Crystal  Symmetry  System  Functional  Remark  Result  observed
MoRuNi2  I4/mmm, #139  -  TM  -  volume 12 Å³/atom  -
NiAuSn2  P-3m1, #164  -  r2SCAN  without LO-TO splitting  highest zone-center phonon 221 cm-1  -
zincblende AlP  -  -  GFN1-xTB (tight binding)  -  volume 22 Å³/atom  -
Zr2VN3  Immm, #71  -  PBEsol+SOC  -  magnetic moment 0.2 μB/atom  -
P8Se3S  P1  -  vdW-DF3-opt1  doubtful: it includes the strain energy of another functional's geometry  energy of mixing from P2Se and P2S in the C2/m structure 0.171 meV/atom  -
K2H2S  I4/mmm  -  PBEsol  -  calculated smallest direct gap 3.688 eV  -
AgZn2AlO4  I-42m, #121  -  r2SCAN+D4  doubtful  static dielectric constant 9  -
MgO  P3m1, #156  -  SevenNet-0 (machine-learned potential)  without LO-TO splitting  highest zone-center phonon 600 cm-1  MgO (rocksalt, Fm-3m): highest zone-centre phonon = 396.5 cm⁻¹ (single crystal, 295 K, infrared reflectance)
NaHgSbS4  I-4  -  DD-RSH-CAM  -  calculated smallest direct gap 3.457 eV  -
Ba2SrO3  P-3m1, #164  -  PET-MAD-S 1.6+D3(BJ) (machine-learned potential)  -  volume 20 Å³/atom  -
CsK2InCl6  R3, #146  +2% biaxial strain in the (0001) plane  r2SCAN  -  volume 35 Å³/atom  -
Cd2Zn2S3Se  Amm2  -  r2SCAN  -  lowest optical phonon at the zone centre (negative if imaginary) 41.30 cm⁻¹; mean lattice thermal conductivity at 300 K 8.923 W/(m K); mean lattice thermal conductivity at 300 K with a single isotope of each element 9.222 W/(m K)  -
Mg2ZnCd3O6  P1  -  WC  -  formation energy -1.7 eV/atom  -
MoCu3  P63/mmc, #194  -  BEEF-vdW  -  calculated band gap 0.0 eV  -
hcp Ga  -  -  PBEsol  -  volume 18 Å³/atom  Ga (Cmcm): volume = 18.68 Å³/atom (257 K, diffraction)
MgZr3  I4/mmm, #139  +0.75% biaxial strain in the (001) plane  r2SCAN+D3(BJ)  -  volume 22 Å³/atom  -
LaTiPt2Al  I-4m2, #119  on the lattice of SrTiPt2Al  PBEsol  -  resistivity at 300 K 79 μΩ cm  -
Ta4Nb5  P-3m1  -  MACE-MPA-0 (machine-learned potential)  -  elastic constant C44 33.29 GPa; Poisson's ratio (Hill average) 0.451; longitudinal speed of sound in a polycrystal 4.056 km/s; transverse speed of sound in a polycrystal 1.211 km/s; elastic Debye temperature 156.0 K  -
BeZnTe2  P-4m2, #115  -  PET-OMat-S+D3(BJ) (machine-learned potential)  -  formation energy -0.3 eV/atom  -
Mg2Al2Te4Se  P-3m1, #164  +1% uniaxial strain along [1-100]  HSE06+D3  -  calculated band gap 1.5 eV  -
MgAu2SnSe3Te  Cm, #8  -  sX-LDA  -  volume 27 Å³/atom  -
Ba3Ti2O7  I4/mmm, #139  -  vdW-DF-C09  -  electron effective mass 0.61 m_e  -
ScCu4Al  F-43m  -  HSE06  -  calculated band gap 0.0 eV  -
MgPb2SnTe4  P2/m, #10  -  r2SCAN  -  lattice constant a 7.758 Å; lattice constant b 4.491 Å; lattice constant c 7.817 Å; density 6.898 g/cm³; mean distance to the nearest neighbour 3.115 Å; β of the conventional cell 109.3 °  -